How well do first-principles methods describe C8H8ClNO (Cc)?

Volume
- calculated, r2SCAN+rVV10: 10 Å³/atom
- lab: 10.90 Å³/atom (297 K, diffraction)